compound  space group  case  lab value  functional  remark  result
Al2 Co1 Ni1  Cmcm, #63  (001) slab, 4.1 Å film  -  DFT (PBE)  -  surface energy per unit area 1.83 J m⁻²
wurtzite GaSb  -  -  GaSb (F-43m): formation enthalpy -41.8 kJ/mol (298 K)  DFT (PBE)  -  enthalpy of formation -0.15 eV atom⁻¹
Cd1 Mg4 O5  Immm, #71  (010) slab, 8.7 Å film  -  PBE+D3  -  E_vac − E_VBM 4.77 eV
Ge  P63/mmc  (10-11) surface, 9.3 Å film  Ge (Fd-3m): work function 4.56 eV (thermal work function)  vdW-DF2  -  electron work function 4.36 eV
CoCu2  I4/mmm  (001) surface, 11.0 Å film  -  PET-OMat-S (machine-learned potential)  -  surface energy per unit area 1.59 J m⁻²
cubic ZrC  -  neutral C vacancy (V_C), 32-atom cell  -  DFT (PBEsol)  -  DOS near EF (about ±0.4 eV) 0.226 states/eV per atom
Cr1 Cu1 Se2  R3m, #160  (11-20) slab, 7.4 Å film  -  PET-OMat-S (machine-learned potential)  -  surface energy per unit area 0.45 J m⁻²
Ti3NiO6  R3  -  -  DFT (PBE)  -  a 5.052 Å; cell length c 14.17 Å
Au1 O2 Rb1  Cmcm, #63  (100) slab, 4.7 Å film  -  DFT (PBE)  -  calculated lowest direct band-gap energy E_dir 1.839 eV
cubic SrTiO3  Pm-3m, #221  -  volume 11.85 Å³/atom (diffraction)  CHGNet 0.3.0 (machine-learned potential)  -  volume 12.3 A^3/atom
Mn1 Sn2  I4/mcm, #140  (101) slab, 4.1 Å film  -  DFT (PBEsol)  -  DOS near EF (about ±0.2 eV) 0.659 states/eV per atom; near-EF spin polarization -13.36 %; maximum atom-resolved spin moment 2.774 μB
Ge1 O4 Si1  I4_1md, #109  (110) slab, 8.6 Å film  -  DFT (LDA)  -  E_vac − E_VBM 8.76 eV
monoclinic HfO2  P2_1/c, #14  (001) slab, 10.3 Å film  -  DFT (r2SCAN)  doubtful: it includes the strain energy of another functional's geometry  surface energy per unit area 1.73 J m⁻²
Cd3 Se4 Zn1  P-43m, #215  Ag at the Zn position (Ag_Zn), 1 in 4  -  DFT (PBEsol)  -  substitution energy 1.81 eV
MgLa6Pb  P1  -  -  DFT (r2SCAN)  -  volume 34.0 A^3/atom
Al1 N4 Sc3  R-3m, #166  (11-20) slab, 6.2 Å film  -  PET-OMat-S (machine-learned potential)  -  surface energy per unit area 2.31 J m⁻²
S  Pm-3m, #221  (001) slab, 5.1 Å film  -  DFT (PBEsol)  -  DOS near EF (about ±0.2 eV) 0.683 states/eV per atom
breithauptite (NiSb)  -  (11-20) slab, 5.9 Å film  -  DFT (LDA)  -  electron work function 4.74 eV
rock-salt HfN  -  (001) slab, 20.4 Å film  -  DFT (PBEsol)  -  DOS near EF (about ±0.2 eV) 0.322 states/eV per atom
Nb2 O5  Pmmn, #59  (010) slab, 19.3 Å film  -  DFT (r2SCAN)  -  surface energy per unit area 0.79 J m⁻²
zinc-blende GaP  -  (110) slab, 9.6 Å film  ionisation energy 6.01 eV ((110) face)  DFT (LDA)  -  E_vac − E_VBM 5.42 eV
Al1 As2 Ga1 La12  I4/mmm, #139  -  -  DFT (r2SCAN)  doubtful: it includes the strain energy of another functional's geometry  enthalpy of formation -0.46 eV atom⁻¹
Nb1 S2 Se2 Sn1  Pm, #6  2D slab, 2 layers  -  r2SCAN+rVV10  -  DOS near EF (about ±0.2 eV) 0.371 states/eV per atom
Mo1 S4 W1  Cm, #8  -  Mo1 S4 W1 (alloy, P63/mmc): smallest direct gap 1.85 eV (photoluminescence)  HSE06@PBE  -  calculated lowest direct band-gap energy E_dir 2.143 eV
Al1 Ga1 In2 O6  R3, #146  -  -  DFT (LDA)  -  low-frequency dielectric constant 13.0
AgCoAl  I4mm  -  -  DFT (PBEsol)  -  DOS near EF (about ±0.4 eV) 0.601 states/eV per atom
K2 Nb1 O6 Ta1  Pm, #6  neutral O vacancy (V_O) (site 2 of 5), 30-atom cell  undoped KTa0.5Nb0.5O3 (alloy): band gap 3.6 eV  hybrid DFT (HSE06)  doubtful: the moment doesn't fit the electron count, so bands are partly filled on this k-mesh  calculated max. energy gap near EF 2.745 eV; calculated energy gap between occupied and unoccupied states 0.000 eV; total spin magnetic moment of the cell 0.749 μB; maximum atom-resolved spin moment 0.168 μB
Al2 As1 In10 P1 Sb10  P1, #1  -  -  MS2  doubtful: it includes the strain energy of another functional's geometry  enthalpy of formation -0.10 eV atom⁻¹
Cd1 Mg1 S4 Zn2  P3m1, #156  neutral Zn vacancy (V_Zn) (site 1 of 2), 32-atom cell  -  DFT (PBE)  doubtful: the moment doesn't fit the electron count, so bands are partly filled on this k-mesh  total spin magnetic moment of the cell 1.574 μB; maximum atom-resolved spin moment 0.263 μB
Co2CrSi  Fm-3m  -  -  DFT (PBE)  -  DOS near EF (about ±0.4 eV) 0.613 states/eV per atom; maximum atom-resolved spin moment 1.937 μB
CsCl  -  (110) film, about 14 Å thick, with I for the outermost Cl  -  PBE0+D3(BJ)-ATM  -  E_vac − E_VBM 6.00 eV
chalcopyrite CuInSe2  -  Ti at the In position (Ti_In), 25% Ti  -  DFT (r2SCAN)  -  total spin magnetic moment of the cell 0.979 μB; maximum atom-resolved spin moment 0.804 μB